Relaxed structures from a DFT study of Sr on B's site in BP (F-43m)

They can include metastable forms and reference structures, such as a clean host or a free molecule. Learned potentials proposed many of the starting structures, and made any amorphous part.

A periodic cell (B26P27Sr, charge -1), relaxed in r2SCAN with forces of up to 0.16 eV/Å left:
54
Lattice="-6.8043 0 6.8043 0 6.8043 6.8043 -6.8043 6.8043 0" pbc="T T T"
Sr -6.806 6.814 0.793
P -3.4 3.405 3.348
P -5.671 5.674 3.368
P -7.935 7.94 3.371
B -2.27 2.275 4.499
B -4.531 4.534 4.498
B -6.803 6.806 4.516
P -5.683 3.395 5.609
P -7.941 5.668 5.639
P -3.392 5.684 5.609
P -10.214 7.929 5.609
P -5.665 7.945 5.639
P -7.924 10.219 5.609
B -4.519 2.293 6.674
B -2.284 4.517 6.675
B -6.794 4.534 6.77
B -9.076 6.816 6.77
B -4.53 6.797 6.77
B -6.812 9.079 6.77
P -7.928 3.396 7.889
P -10.215 5.681 7.89
P -5.667 5.671 7.902
P -7.939 7.942 7.902
P -3.391 7.932 7.89
P -10.205 10.209 7.876
P -5.677 10.217 7.889
P -11.91 8.507 8.37
P -8.499 11.911 8.37
B -9.068 4.542 9.029
B -6.803 6.807 9.038
B -4.537 9.072 9.029
B -6.808 2.334 9.104
B -4.547 4.549 9.052
B -11.281 6.801 9.101
B -2.326 6.812 9.104
B -9.06 9.064 9.051
B -6.797 11.28 9.103
P -7.937 5.673 10.168
P -10.172 7.932 10.2
P -5.669 7.941 10.167
P -12.484 10.245 10.202
P -7.927 10.173 10.201
P -10.24 12.486 10.201
B -6.788 4.539 11.303
B -9.074 6.821 11.297
B -4.534 6.792 11.299
B -11.333 9.082 11.333
B -6.817 9.076 11.301
B -9.077 11.335 11.333
P -7.987 7.985 12.343
P -12.426 12.435 12.35
P -10.205 10.208 12.465
B -9.066 9.071 13.548
B -11.343 11.346 13.548

A periodic cell (B26P27Sr, charge +1), relaxed in r2SCAN with forces of up to 0.38 eV/Å left:
54
Lattice="-6.8043 0 6.8043 0 6.8043 6.8043 -6.8043 6.8043 0" pbc="T T T"
Sr -6.813 6.806 0.796
P -3.412 3.394 3.325
P -5.705 5.687 3.331
P -7.921 7.906 3.332
B -2.265 2.251 4.447
B -4.557 4.538 4.447
B -6.813 6.796 4.504
B -4.539 9.072 4.542
P -5.682 3.428 5.595
P -7.942 5.665 5.636
P -3.45 5.668 5.595
P -10.177 7.925 5.592
P -5.685 7.928 5.636
P -7.945 10.164 5.597
B -4.498 2.302 6.615
B -2.323 4.488 6.618
B -6.8 4.537 6.771
B -9.072 6.807 6.771
B -4.556 6.786 6.772
B -6.826 9.055 6.773
P -7.934 3.398 7.881
P -10.212 5.675 7.883
P -5.684 5.668 7.912
P -7.943 7.924 7.913
P -3.412 7.917 7.882
P -5.692 10.195 7.882
P -10.22 10.194 8.066
P -11.946 8.47 8.223
P -8.481 11.931 8.22
B -9.075 4.534 9.024
B -4.551 9.057 9.023
B -6.773 2.345 9.074
B -4.592 4.574 9.119
B -11.273 6.833 9.073
B -6.813 6.796 9.052
B -2.354 6.759 9.074
B -9.035 9.018 9.118
B -6.853 11.251 9.071
P -7.952 5.66 10.167
P -10.175 7.908 10.248
P -5.675 7.934 10.168
P -7.924 10.155 10.249
P -10.256 12.487 10.248
P -12.508 10.245 10.253
B -6.829 4.548 11.323
B -9.07 6.781 11.314
B -4.558 6.81 11.314
B -6.799 9.046 11.32
B -9.087 11.324 11.346
P -7.996 7.97 12.355
P -12.436 12.428 12.358
P -10.216 10.199 12.483
B -9.071 9.055 13.556
B -11.359 11.343 13.557

A periodic cell (B26P27Sr, charge +3), relaxed in r2SCAN with forces of up to 0.55 eV/Å left:
54
Lattice="-6.8043 0 6.8043 0 6.8043 6.8043 -6.8043 6.8043 0" pbc="T T T"
B -4.567 4.569 0.014
Sr -0.331 0.437 0.353
B -2.25 4.498 2.25
B -6.729 4.494 2.264
B -4.48 6.707 2.277
P -3.378 3.365 3.374
P -5.654 5.647 3.413
P -7.904 7.9 3.382
B -4.515 4.483 4.517
B -9.091 4.551 4.543
B -2.253 6.687 4.505
B -6.782 6.787 4.526
B -9.049 9.046 4.51
P -10.174 7.906 5.642
P -5.66 7.928 5.65
P -7.913 10.17 5.641
P -5.67 3.377 5.666
P -3.415 5.644 5.659
P -7.922 5.662 5.652
B -2.257 4.49 6.73
B -11.285 9.057 6.746
B -6.79 4.528 6.782
B -9.051 6.788 6.791
B -4.536 6.788 6.78
B -6.789 9.052 6.79
P -7.906 3.391 7.898
P -10.166 5.644 7.915
P -5.667 5.662 7.91
P -7.916 7.918 7.906
P -3.404 7.907 7.897
P -5.651 10.175 7.913
P -10.201 10.207 7.969
P -11.965 8.277 8.332
P -8.26 12.022 8.259
B -6.796 6.79 9.047
B -9.031 9.056 9.038
B -4.552 4.553 9.078
B -4.516 9.05 9.052
B -13.562 9.105 9.104
B -9.093 13.576 9.08
P -7.913 5.635 10.158
P -5.649 7.908 10.164
P -10.185 8.015 10.208
P -7.966 10.2 10.203
P -12.489 10.256 10.238
P -10.244 12.479 10.227
B -6.805 4.547 11.346
B -4.541 6.807 11.335
B -6.749 9.044 11.294
B -11.355 9.111 11.356
P -8.358 8.297 11.962
P -12.437 12.44 12.407
P -10.257 10.267 12.494
B -9.129 9.117 13.562

A periodic cell (B26P27Sr, charge +3, atomic moments summing to 1.2 μB), relaxed in r2SCAN:
54
Lattice="-6.8043 0 6.8043 0 6.8043 6.8043 -6.8043 6.8043 0" pbc="T T T"
B -2.267 2.268 0.005
B -4.533 4.532 0.009
Sr -6.836 6.84 0.6
P -3.401 3.401 3.347
P -5.699 5.698 3.342
P -7.907 7.908 3.35
B -4.542 0.044 4.524
B -6.752 2.263 4.519
B -2.256 2.257 4.46
B -4.548 4.545 4.457
B -0.046 4.544 4.527
B -6.802 6.801 4.514
B -2.265 6.753 4.516
B -9.073 4.53 4.557
B -4.532 9.074 4.557
P -5.666 3.444 5.624
P -7.928 5.676 5.649
P -3.448 5.667 5.62
P -10.16 7.937 5.622
P -5.678 7.928 5.65
P -7.94 10.162 5.624
B -4.487 2.31 6.653
B -2.315 4.492 6.652
B -6.793 4.548 6.783
B -9.058 6.81 6.783
B -4.547 6.794 6.782
B -6.812 9.058 6.783
P -7.915 3.416 7.903
P -10.189 5.686 7.903
P -5.674 5.675 7.919
P -7.931 7.93 7.919
P -3.415 7.917 7.903
P -5.687 10.189 7.903
P -10.204 10.204 8.05
P -11.958 8.447 8.245
P -8.447 11.959 8.243
B -9.07 4.535 9.042
B -4.535 9.069 9.042
B -6.773 2.331 9.078
B -4.574 4.574 9.11
B -11.284 6.823 9.068
B -6.803 6.803 9.054
B -2.328 6.777 9.078
B -9.031 9.032 9.11
B -6.826 11.282 9.067
P -7.936 5.668 10.165
P -10.182 7.936 10.237
P -5.667 7.935 10.165
P -12.474 10.237 10.245
P -7.931 10.18 10.238
P -10.233 12.472 10.244
P -8.135 8.132 12.219
P -12.295 12.296 12.254
P -10.206 10.205 12.485

A periodic cell (B26P27Sr, atomic moments summing to 0.5 μB), relaxed in r2SCAN with forces of up to 0.41 eV/Å left:
54
Lattice="-6.8043 0 6.8043 0 6.8043 6.8043 -6.8043 6.8043 0" pbc="T T T"
Sr -6.813 6.799 0.799
P -3.401 3.405 3.34
P -5.682 5.685 3.356
P -7.925 7.928 3.357
B -2.263 2.269 4.479
B -4.538 4.54 4.478
B -6.803 6.807 4.515
P -5.679 3.414 5.605
P -7.939 5.671 5.638
P -3.413 5.682 5.603
P -10.193 7.932 5.603
P -5.667 7.943 5.638
P -7.927 10.2 5.605
B -4.506 2.3 6.653
B -2.296 4.51 6.652
B -6.792 4.541 6.772
B -9.069 6.817 6.772
B -4.536 6.797 6.771
B -6.814 9.073 6.771
P -7.925 3.403 7.888
P -10.209 5.684 7.888
P -5.669 5.674 7.908
P -7.937 7.941 7.908
P -3.398 7.93 7.889
P -5.68 10.21 7.888
P -10.204 10.21 7.955
P -11.928 8.49 8.299
P -8.479 11.932 8.296
B -9.067 4.543 9.029
B -6.803 6.807 9.044
B -4.539 9.071 9.029
B -6.788 2.341 9.093
B -4.559 4.563 9.082
B -11.275 6.821 9.092
B -2.332 6.793 9.092
B -9.046 9.052 9.082
B -6.817 11.272 9.092
P -7.939 5.672 10.168
P -10.168 7.926 10.223
P -5.667 7.942 10.168
P -7.919 10.169 10.226
P -12.49 10.25 10.226
P -10.243 12.493 10.224
B -6.802 4.548 11.311
B -9.067 6.807 11.305
B -4.54 6.806 11.306
B -11.332 9.084 11.339
B -6.803 9.066 11.31
B -9.079 11.334 11.339
P -7.987 7.983 12.349
P -12.425 12.435 12.351
P -10.205 10.209 12.477
B -9.063 9.067 13.555
B -11.347 11.351 13.555

A periodic cell (B26P27Sr, charge +2, atomic moments summing to 0.6 μB), relaxed in r2SCAN with forces of up to 0.40 eV/Å left:
54
Lattice="-6.8043 0 6.8043 0 6.8043 6.8043 -6.8043 6.8043 0" pbc="T T T"
Sr -6.808 6.806 0.791
P -3.411 3.394 3.327
P -5.704 5.687 3.344
P -7.923 7.906 3.345
B -2.27 2.254 4.451
B -4.553 4.535 4.45
B -0.047 4.547 4.509
B -6.814 6.796 4.51
B -2.261 6.759 4.504
B -4.537 9.075 4.55
P -5.679 3.43 5.604
P -7.943 5.665 5.64
P -3.45 5.665 5.601
P -10.177 7.927 5.601
P -5.683 7.928 5.64
P -7.948 10.163 5.605
B -4.499 2.301 6.632
B -2.324 4.487 6.633
B -6.801 4.537 6.772
B -9.072 6.806 6.771
B -4.554 6.786 6.771
B -6.826 9.056 6.771
P -7.927 3.398 7.885
P -10.213 5.681 7.885
P -5.684 5.668 7.908
P -7.943 7.924 7.908
P -3.413 7.912 7.885
P -5.699 10.195 7.885
P -10.217 10.197 8.064
P -11.954 8.461 8.24
P -8.48 11.933 8.242
B -9.081 4.528 9.018
B -6.813 6.796 9.043
B -4.545 9.065 9.018
B -6.776 2.34 9.077
B -4.592 4.574 9.113
B -11.274 6.831 9.077
B -2.352 6.761 9.077
B -9.035 9.018 9.112
B -6.851 11.254 9.075
P -7.955 5.654 10.148
P -5.671 7.938 10.148
P -10.174 7.921 10.248
P -12.496 10.244 10.25
P -7.936 10.153 10.249
P -10.258 12.476 10.248
B -4.561 6.833 11.308
B -6.775 9.047 11.312
B -9.09 11.322 11.354
P -8.004 7.985 12.298
P -12.429 12.416 12.302
P -10.216 10.199 12.493
B -9.059 9.043 13.572
B -11.371 11.355 13.572

A periodic cell (B26P27Sr, charge +3), relaxed in r2SCAN with forces of up to 0.18 eV/Å left:
54
Lattice="-6.8043 0 6.8043 0 6.8043 6.8043 -6.8043 6.8043 0" pbc="T T T"
Sr -6.818 6.801 0.712
P -3.411 3.394 3.336
P -5.704 5.687 3.355
P -7.922 7.906 3.355
B -2.273 2.257 4.461
B -4.549 4.531 4.461
B -0.061 4.545 4.505
B -2.261 6.742 4.502
B -6.813 6.796 4.514
B -4.535 9.076 4.556
P -5.679 3.428 5.617
P -7.943 5.666 5.643
P -3.447 5.665 5.615
P -10.179 7.928 5.615
P -5.683 7.927 5.643
P -7.948 10.164 5.616
B -4.504 2.297 6.659
B -2.318 4.491 6.659
B -6.804 4.536 6.774
B -9.072 6.804 6.774
B -4.554 6.789 6.774
B -2.256 9.044 6.787
B -6.822 9.056 6.773
B -4.566 11.354 6.787
P -7.926 3.401 7.892
P -10.209 5.681 7.892
P -5.685 5.669 7.904
P -7.941 7.923 7.904
P -3.417 7.911 7.891
P -5.7 10.192 7.891
P -10.215 10.199 8.05
P -11.967 8.446 8.269
P -8.463 11.951 8.269
B -9.084 4.525 9.023
B -6.813 6.796 9.039
B -4.542 9.067 9.023
B -6.787 2.325 9.071
B -4.588 4.571 9.1
B -11.287 6.819 9.071
B -2.34 6.773 9.072
B -9.037 9.023 9.099
B -6.839 11.269 9.069
P -7.956 5.653 10.14
P -5.67 7.939 10.14
P -10.177 7.936 10.239
P -12.482 10.24 10.241
P -7.949 10.158 10.24
P -10.255 12.462 10.24
B -4.562 6.85 11.307
B -6.76 9.048 11.309
B -9.091 11.322 11.36
P -8.054 8.035 12.243
P -12.381 12.366 12.248
P -10.216 10.199 12.502

A periodic cell (B63P64Sr, charge +2, atomic moments summing to 0.6 μB), relaxed in r2SCAN:
128
Lattice="-9.0723 0 9.0723 0 9.0723 9.0723 -9.0723 9.0723 0" pbc="T T T"
B -2.265 2.268 0.004
B -4.539 4.539 0.022
B -6.81 6.814 0.015
Sr -8.996 9.001 0.767
B -4.535 2.264 2.276
B -6.809 4.538 2.279
B -2.264 4.535 2.279
B -4.537 6.808 2.282
P -3.401 3.401 3.401
P -5.671 5.672 3.404
P -7.953 7.951 3.438
P -10.185 10.185 3.416
B -6.801 2.273 4.536
B -2.265 2.266 4.529
B -4.536 4.534 4.538
B -6.8 6.8 4.54
B -2.274 6.8 4.539
B -4.552 0.015 4.565
B -9.064 4.515 4.572
B -11.351 6.794 4.587
B -9.072 9.071 4.574
B -4.514 9.063 4.579
B -6.797 11.352 4.584
B -9.089 13.626 4.574
P -5.668 3.406 5.671
P -7.942 5.676 5.679
P -3.407 5.668 5.672
P -10.21 7.938 5.702
P -5.675 7.942 5.682
P -12.464 10.207 5.675
P -7.936 10.212 5.701
P -10.209 12.468 5.679
B -6.778 0.028 6.767
B -9.069 2.292 6.782
B -4.522 2.274 6.795
B -11.336 4.531 6.833
B -6.8 4.544 6.801
B -2.279 4.522 6.801
B -13.617 6.812 6.834
B -9.069 6.804 6.823
B -4.546 6.797 6.804
B -0.025 6.784 6.779
B -11.341 9.076 6.823
B -6.805 9.068 6.824
B -2.286 9.065 6.793
B -9.077 11.341 6.823
B -4.531 11.336 6.835
B -6.812 13.616 6.834
P -7.943 3.429 7.927
P -5.679 5.677 7.945
P -3.429 7.941 7.932
P -14.714 10.211 7.925
P -12.473 12.47 7.946
P -10.214 14.715 7.933
P -10.206 5.676 7.956
P -12.473 7.945 7.957
P -7.941 7.941 7.957
P -10.207 10.209 7.956
P -5.676 10.207 7.957
P -7.943 12.473 7.957
B -6.732 2.34 8.991
B -2.35 6.727 9.005
B -9.063 4.545 9.084
B -4.54 4.537 9.054
B -11.339 6.808 9.088
B -6.806 6.804 9.086
B -13.601 9.085 9.084
B -9.074 9.073 9.089
B -4.546 9.062 9.085
B -11.342 11.341 9.087
B -6.809 11.338 9.089
B -9.086 13.602 9.085
P -10.195 3.41 10.209
P -12.473 5.675 10.217
P -7.939 5.681 10.223
P -10.207 7.942 10.222
P -5.682 7.939 10.222
P -14.732 7.959 10.217
P -12.465 10.211 10.225
P -7.942 10.208 10.221
P -3.408 10.196 10.206
P -10.211 12.468 10.224
P -5.674 12.475 10.216
P -7.959 14.737 10.214
P -14.701 12.518 10.253
P -12.534 14.687 10.255
P -16.476 10.739 10.608
P -10.731 16.493 10.599
B -9.074 6.807 11.356
B -15.789 9.106 11.42
B -11.339 9.071 11.357
B -6.809 9.072 11.354
B -13.58 11.34 11.376
B -9.074 11.339 11.356
B -18.111 11.419 11.398
B -15.882 13.635 11.376
B -11.346 13.579 11.377
B -9.107 15.798 11.419
B -13.641 15.873 11.373
B -11.411 18.118 11.395
P -10.208 5.674 12.485
P -12.476 7.942 12.489
P -7.943 7.942 12.486
P -10.209 10.208 12.488
P -5.672 10.208 12.481
P -12.47 12.468 12.515
P -7.94 12.477 12.485
P -14.755 14.749 12.511
P -14.682 10.22 12.561
P -17.005 12.533 12.558
P -10.223 14.683 12.562
P -12.53 16.993 12.553
B -6.818 6.812 13.631
B -9.075 9.074 13.617
B -11.335 11.332 13.637
B -13.611 13.611 13.64
P -10.218 7.939 14.736
P -7.938 10.22 14.732
P -14.731 17.009 14.742
P -12.481 10.199 14.76
P -14.737 12.482 14.784
P -10.203 12.485 14.752
P -17.016 14.732 14.751
P -12.482 14.738 14.786
P -16.871 16.883 16.808
P -10.274 10.286 16.89
P -12.479 12.481 17.037
P -14.737 14.736 17.037

A periodic cell (B63P64Sr, charge -1), relaxed in r2SCAN with forces of up to 0.35 eV/Å left:
128
Lattice="-9.0723 0 9.0723 0 9.0723 9.0723 -9.0723 9.0723 0" pbc="T T T"
B -4.537 4.537 0
Sr -9.052 9.029 0.745
B -2.338 0.011 2.336
B -4.537 2.266 2.27
B -0.011 2.336 2.334
B -6.808 4.538 2.27
B -9.066 6.73 2.344
B -4.538 6.809 2.269
B -6.733 9.066 2.342
P -3.402 3.402 3.401
P -5.671 5.67 3.402
P -7.937 7.935 3.427
P -10.208 10.206 3.42
B -2.273 2.274 4.542
B -4.537 4.537 4.537
B -6.798 6.799 4.546
B -9.075 4.515 4.563
B -11.348 6.8 4.56
B -13.627 9.07 4.557
B -9.073 9.073 4.556
B -4.515 9.076 4.561
B -6.8 11.348 4.558
P -5.672 3.401 5.671
P -7.94 5.665 5.675
P -3.401 5.672 5.671
P -10.211 7.934 5.684
P -5.664 7.94 5.676
P -12.479 10.204 5.673
P -7.934 10.211 5.683
P -10.204 12.479 5.673
B -11.342 4.533 6.812
B -6.805 4.54 6.807
B -13.615 6.806 6.812
B -9.071 6.804 6.811
B -4.54 6.805 6.807
B -11.343 9.075 6.81
B -6.803 9.072 6.81
B -13.605 11.341 6.805
B -9.074 11.344 6.81
B -4.532 11.342 6.812
B -11.34 13.606 6.805
B -6.806 13.615 6.811
P -7.945 3.4 7.928
P -10.206 5.667 7.943
P -5.668 5.668 7.941
P -12.477 7.939 7.943
P -7.937 7.937 7.941
P -3.401 7.944 7.928
P -14.744 10.199 7.926
P -10.208 10.208 7.941
P -5.668 10.206 7.943
P -12.478 12.477 7.94
P -7.938 12.477 7.943
P -10.2 14.743 7.927
B -6.748 2.324 9.021
B -2.321 6.752 9.022
B -9.067 4.536 9.075
B -4.537 4.538 9.063
B -11.34 6.806 9.076
B -6.805 6.805 9.072
B -13.61 9.079 9.074
B -9.072 9.073 9.075
B -4.536 9.068 9.075
B -11.342 11.342 9.072
B -6.805 11.341 9.076
B -9.079 13.61 9.074
P -10.206 3.4 10.2
P -12.475 5.67 10.209
P -7.936 5.675 10.208
P -14.745 7.941 10.201
P -10.207 7.938 10.21
P -5.676 7.936 10.208
P -12.471 10.209 10.209
P -7.938 10.207 10.21
P -3.401 10.206 10.202
P -14.712 12.506 10.183
P -10.209 12.47 10.209
P -5.67 12.475 10.209
P -12.506 14.713 10.184
P -7.942 14.743 10.202
P -16.459 10.758 10.712
P -10.763 16.454 10.72
B -11.337 4.537 11.341
B -6.801 4.554 11.341
B -9.073 6.806 11.342
B -4.554 6.803 11.341
B -11.341 9.074 11.342
B -6.805 9.073 11.342
B -13.594 11.346 11.342
B -9.073 11.341 11.342
B -11.345 13.594 11.342
P -10.203 5.67 12.479
P -12.475 7.942 12.479
P -7.939 7.938 12.476
P -14.698 10.204 12.521
P -10.207 10.206 12.477
P -5.67 10.203 12.48
P -17.016 12.517 12.515
P -12.471 12.471 12.478
P -7.942 12.475 12.48
P -14.746 14.747 12.476
P -10.204 14.696 12.523
P -12.517 17.016 12.516
B -11.34 6.807 13.604
B -6.806 6.807 13.612
B -9.073 9.073 13.608
B -11.34 11.34 13.613
B -6.806 11.34 13.605
B -18.141 13.627 13.627
B -13.609 13.61 13.612
P -10.208 7.937 14.74
P -12.478 10.202 14.74
P -7.938 10.207 14.741
P -10.201 12.477 14.741
P -17.018 14.735 14.735
P -14.736 17.019 14.736
P -14.74 12.478 14.757
P -12.478 14.74 14.758
B -9.066 6.777 15.837
B -11.363 9.081 15.847
B -6.777 9.065 15.839
B -9.082 11.362 15.848
P -10.294 10.291 16.895
P -16.913 16.911 16.863
P -12.487 12.486 17.026
P -14.733 14.732 17.027
B -11.36 11.36 18.123
B -15.862 15.862 18.12

A periodic cell (B63P64Sr, charge +1), relaxed in r2SCAN with forces of up to 0.21 eV/Å left:
128
Lattice="-9.0723 0 9.0723 0 9.0723 9.0723 -9.0723 9.0723 0" pbc="T T T"
B -4.536 4.536 0.013
Sr -9.079 9.091 0.737
B -4.534 2.262 2.277
B -6.809 4.537 2.277
B -2.263 4.534 2.277
B -4.537 6.808 2.277
P -3.4 3.4 3.403
P -5.67 5.671 3.403
P -7.95 7.951 3.43
P -10.192 10.193 3.428
B -6.803 2.269 4.538
B -2.268 2.27 4.539
B -4.535 4.535 4.539
B -6.801 6.802 4.539
B -2.269 6.803 4.539
B -9.063 4.519 4.565
B -11.35 6.795 4.58
B -13.627 9.08 4.566
B -9.072 9.072 4.572
B -4.518 9.064 4.565
B -6.794 11.35 4.579
B -9.079 13.628 4.568
P -5.669 3.402 5.671
P -7.94 5.674 5.679
P -3.403 5.669 5.671
P -10.209 7.935 5.699
P -5.673 7.941 5.679
P -12.47 10.204 5.678
P -7.934 10.21 5.698
P -10.205 12.471 5.68
B -6.78 0.006 6.777
B -9.062 2.295 6.774
B -11.337 4.53 6.829
B -6.8 4.543 6.803
B -13.616 6.808 6.829
B -9.069 6.803 6.822
B -4.544 6.799 6.804
B -0.006 6.782 6.782
B -11.342 9.075 6.822
B -6.803 9.07 6.821
B -2.293 9.063 6.777
B -13.602 11.343 6.804
B -9.074 11.342 6.821
B -4.53 11.337 6.828
B -11.345 13.601 6.806
B -6.807 13.616 6.828
P -7.94 3.419 7.933
P -5.674 5.673 7.943
P -3.42 7.94 7.933
P -14.728 10.204 7.933
P -12.473 12.47 7.944
P -10.205 14.727 7.934
P -10.205 5.672 7.954
P -12.474 7.94 7.954
P -7.938 7.939 7.953
P -10.206 10.207 7.953
P -5.671 10.205 7.954
P -7.939 12.474 7.954
B -6.728 2.345 9.02
B -2.347 6.726 9.021
B -9.063 4.541 9.083
B -4.537 4.537 9.057
B -11.339 6.806 9.087
B -6.805 6.804 9.084
B -13.604 9.082 9.084
B -9.073 9.072 9.086
B -4.542 9.063 9.083
B -11.341 11.34 9.084
B -6.806 11.339 9.087
B -9.081 13.604 9.083
P -10.195 3.405 10.208
P -12.474 5.67 10.214
P -7.937 5.678 10.221
P -14.739 7.949 10.209
P -10.205 7.939 10.219
P -5.679 7.936 10.22
P -12.466 10.207 10.221
P -7.939 10.205 10.219
P -3.405 10.194 10.209
P -14.692 12.525 10.225
P -10.207 12.466 10.22
P -5.67 12.474 10.215
P -12.526 14.691 10.226
P -7.949 14.739 10.209
P -16.493 10.721 10.633
P -10.72 16.494 10.63
B -9.073 6.806 11.354
B -15.808 9.091 11.408
B -11.338 9.072 11.354
B -6.808 9.072 11.353
B -13.583 11.345 11.363
B -9.073 11.337 11.354
B -18.124 11.411 11.409
B -15.872 13.633 11.364
B -11.344 13.583 11.364
B -9.091 15.809 11.409
B -13.634 15.872 11.364
B -11.409 18.123 11.409
P -10.205 5.67 12.485
P -12.473 7.938 12.484
P -7.94 7.94 12.487
P -14.691 10.218 12.546
P -10.205 10.204 12.488
P -5.671 10.205 12.484
P -16.999 12.528 12.548
P -12.468 12.467 12.506
P -7.939 12.473 12.484
P -14.75 14.749 12.506
P -10.219 14.691 12.546
P -12.526 16.998 12.547
B -9.073 9.072 13.619
B -11.333 11.333 13.63
B -13.608 13.609 13.632
B -15.885 15.884 13.63
P -10.211 7.933 14.742
P -12.485 10.199 14.749
P -7.934 10.21 14.741
P -10.201 12.487 14.748
P -14.733 17.016 14.749
P -14.736 12.481 14.779
P -17.018 14.735 14.752
P -12.482 14.737 14.78
P -10.31 10.312 16.852
P -16.916 16.918 16.87
P -12.484 12.483 17.039
P -14.736 14.735 17.04
B -11.347 11.346 18.138
B -15.872 15.871 18.141

A periodic cell (B63P64Sr, atomic moments summing to 0.6 μB), relaxed in r2SCAN with forces of up to 0.18 eV/Å left:
128
Lattice="-9.0723 0 9.0723 0 9.0723 9.0723 -9.0723 9.0723 0" pbc="T T T"
B -4.538 4.536 0.004
Sr -9.047 9.054 0.745
B -4.537 2.265 2.273
B -6.809 4.538 2.273
B -2.266 4.537 2.273
B -4.538 6.808 2.274
P -3.402 3.402 3.403
P -5.671 5.671 3.404
P -7.943 7.946 3.43
P -10.199 10.201 3.425
B -6.804 2.268 4.535
B -2.271 2.272 4.541
B -4.537 4.536 4.539
B -6.8 6.801 4.544
B -2.269 6.804 4.537
B -9.072 4.515 4.563
B -11.351 6.795 4.565
B -13.627 9.073 4.56
B -9.073 9.073 4.567
B -4.516 9.072 4.564
B -6.795 11.35 4.568
B -9.074 13.627 4.561
P -5.671 3.403 5.672
P -7.942 5.668 5.675
P -3.403 5.67 5.673
P -10.214 7.932 5.689
P -5.668 7.942 5.676
P -12.476 10.203 5.673
P -7.932 10.213 5.69
P -10.204 12.476 5.675
B -11.34 4.53 6.819
B -6.803 4.543 6.804
B -13.616 6.805 6.819
B -9.07 6.803 6.815
B -4.542 6.803 6.806
B -11.342 9.075 6.814
B -6.804 9.069 6.815
B -13.603 11.341 6.803
B -9.077 11.341 6.815
B -4.531 11.339 6.819
B -11.342 13.603 6.805
B -6.807 13.615 6.819
P -7.944 3.411 7.929
P -10.207 5.67 7.946
P -5.67 5.669 7.941
P -12.476 7.939 7.946
P -7.938 7.936 7.949
P -3.41 7.946 7.93
P -14.735 10.202 7.928
P -10.208 10.207 7.948
P -5.671 10.206 7.947
P -12.476 12.475 7.94
P -7.94 12.475 7.946
P -10.201 14.735 7.928
B -6.736 2.337 9.02
B -2.335 6.738 9.019
B -9.066 4.539 9.079
B -4.536 4.536 9.06
B -11.34 6.806 9.08
B -6.803 6.802 9.077
B -13.606 9.081 9.077
B -9.074 9.072 9.08
B -4.541 9.065 9.079
B -11.343 11.342 9.076
B -6.807 11.339 9.081
B -9.081 13.605 9.078
P -10.203 3.405 10.204
P -12.476 5.671 10.21
P -7.936 5.676 10.215
P -14.74 7.946 10.204
P -10.207 7.938 10.215
P -5.677 7.935 10.215
P -12.468 10.209 10.214
P -7.94 10.206 10.214
P -3.405 10.203 10.203
P -14.699 12.516 10.2
P -10.21 12.468 10.214
P -5.672 12.476 10.21
P -12.515 14.701 10.198
P -7.946 14.742 10.204
P -16.481 10.739 10.666
P -10.737 16.482 10.667
B -9.073 6.804 11.348
B -11.34 9.072 11.348
B -6.806 9.072 11.347
B -9.073 11.339 11.348
B -9.068 2.339 11.408
B -6.799 4.554 11.351
B -4.554 6.799 11.351
B -15.803 9.081 11.413
B -2.336 9.071 11.407
B -13.589 11.345 11.352
B -11.345 13.59 11.352
B -9.078 15.806 11.414
P -10.205 5.67 12.483
P -12.475 7.94 12.483
P -7.94 7.938 12.48
P -14.691 10.21 12.536
P -10.207 10.206 12.482
P -5.671 10.205 12.481
P -17.008 12.524 12.533
P -12.468 12.468 12.491
P -7.941 12.474 12.482
P -14.748 14.748 12.489
P -10.208 14.692 12.534
P -12.522 17.01 12.53
B -9.072 9.072 13.613
B -11.336 11.335 13.623
B -13.609 13.608 13.619
B -15.882 15.88 13.62
P -10.21 7.937 14.742
P -12.479 10.198 14.747
P -7.937 10.21 14.741
P -10.2 12.48 14.746
P -17.019 14.736 14.743
P -14.735 17.017 14.741
P -14.737 12.481 14.769
P -12.481 14.738 14.768
B -9.071 6.78 15.845
B -6.777 9.072 15.842
B -9.075 11.364 15.849
B -11.361 9.076 15.852
P -10.295 10.299 16.888
P -16.913 16.916 16.868
P -12.486 12.485 17.033
P -14.735 14.734 17.035
B -11.355 11.356 18.129
B -15.865 15.866 18.129

A periodic cell (B26P27Sr, charge +1), relaxed in r2SCAN with forces of up to 0.28 eV/Å left:
54
Lattice="-6.8043 0 6.8043 0 6.8043 6.8043 -6.8043 6.8043 0" pbc="T T T"
B -4.535 4.504 0.039
B -6.789 4.564 2.242
B -2.269 4.461 2.264
B -4.497 6.676 2.307
B -6.822 9.045 2.308
P -3.415 3.342 3.402
P -5.669 5.636 3.422
P -7.949 7.894 3.402
B -9.081 4.547 4.537
B -4.546 4.472 4.545
B -2.29 6.629 4.508
B -6.802 6.785 4.545
B -6.847 11.273 4.524
B -9.089 9.028 4.552
B -4.569 9.095 4.586
P -5.694 3.37 5.692
P -3.425 5.605 5.678
P -7.94 5.653 5.668
P -10.221 7.893 5.694
P -5.681 7.92 5.674
P -7.958 10.168 5.673
Sr -6.615 0.677 6.611
B -6.812 4.516 6.812
B -9.068 6.779 6.822
B -4.543 6.778 6.799
B -6.808 9.054 6.812
B -2.327 9.065 6.798
B -9.061 11.32 6.805
B -11.275 9.098 6.862
P -7.922 3.343 7.915
P -10.18 5.629 7.943
P -5.675 5.651 7.933
P -7.938 7.924 7.935
P -3.412 7.903 7.931
P -5.679 10.192 7.943
P -10.16 10.256 7.934
P -7.992 12.428 7.949
P -12.003 8.248 8.472
B -6.82 6.773 9.067
B -4.554 9.038 9.072
B -9.023 9.117 9.052
B -11.338 11.348 9.084
B -9.083 13.58 9.073
P -7.909 10.283 10.149
P -7.938 5.599 10.163
P -5.696 7.904 10.198
P -12.489 10.211 10.213
P -10.206 12.494 10.198
P -10.137 8.046 10.273
B -6.86 9.112 11.247
B -11.348 13.557 11.332
P -8.495 8.298 11.936
P -12.335 12.211 12.287
P -10.227 10.239 12.511
